Calculated properties

Task: estimate the DFT-PBEsol result for BiFeO3 (R3c, rhombohedral) (spins ferromagnetic) (remark: doubtful).
Answer: spin polarization ratio near the Fermi energy -48.78 %

Task: estimate the MACE-MPA-0 (machine-learned potential) result for ZrV2H4 (I41/a) (+2.4% biaxial strain in the (110) plane).
Answer: atomic volume 8.7 A^3/atom

Task: estimate the DFT-PBEsol result for MgPbS2 (P-4m2) (remark: doubtful: the cell is unstable against strain in DFT).
Answer: elastic tensor component C11 59.02 GPa, elastic tensor component C12 33.10 GPa, elastic tensor component C13 44.47 GPa, elastic tensor component C33 59.85 GPa and elastic tensor component C44 -21.44 GPa

Task: estimate the RPBE result for LaTl2 (P63/mmc, hexagonal).
Answer: formation energy -0.25 eV atom⁻¹

Q: What does PBEsol+U give for RbKMnF4 (I4mm, tetragonal)?
A: The average electron effective mass is 0.50 mₑ.

Task: estimate the DFT-PBE result for Hf6Co8Pd7Ga8 (R3m).
Answer: formation energy -0.36 eV atom⁻¹

As measured, ZrO2 (P21/c) has a band gap of 5.5 eV.
Task: estimate the PBE0@PBE result for monoclinic ZrO2 (P21/c).
Answer: theoretical energy band gap 6.34 eV

Q: What does vdW-DF-cx give for Cd2SSe (P-4m2, tetragonal) (+3% biaxial strain in the (001) plane, other dimensions held)?
A: The frequency of the lowest Γ-point optical mode (negative values denote imaginary frequencies) is 48.85 cm-1.

Q: What does DFT-PBEsol give for tetragonal NaNbO3 (P4/mbm, tetragonal) (+1% biaxial strain in the (100) plane, other dimensions held)?
A: The E_strained − E_unstrained is 2.565 meV per atom and the mean in-plane stress (negative in compression) is 3.810 GPa.

Q: What does DFT-PBEsol give for a sheet of AsNbSe4 (on the lattice of AsNbS4)?
A: The DOS within ~0.2 eV of E_F is 0.284 states/eV per atom.

Task: estimate the DFT-PBEsol result for BaMnPBi (I4/mmm, tetragonal).
Answer: atomic volume 26.2 A^3/atom

Task: estimate the DFT-PBEsol result for Ti2Nb2CN3 (Pmmm) (-1% uniaxial strain along [010]).
Answer: atomic volume 10.0 A^3/atom

Q: What does Stillinger-Weber (force field) give for CdZnS2 (P-4m2, tetragonal) (P222 order)?
A: The total-energy difference E − E(ordered P-4m2) is 0.000 meV per atom.

Task: estimate the MACE-MPA-0 (machine-learned potential) result for Zn2SeTe (P-4m2, tetragonal).
Answer: formation energy -0.58 eV atom⁻¹

When unstrained Fe (Im-3m) is measured, the volume is 11.84 Å³/atom (diffraction).
Q: What does DFT-PBE give for bcc Fe (-2% biaxial strain in the (001) plane)?
A: The atomic volume is 11.1 A^3/atom.

Task: estimate the EAM (force field) result for TaCo2 (Fd-3m, cubic) (+1% biaxial strain in the (111) plane).
Answer: E_strained − E_unstrained 2.469 meV per atom and mean in-plane stress (negative in compression) 2.989 GPa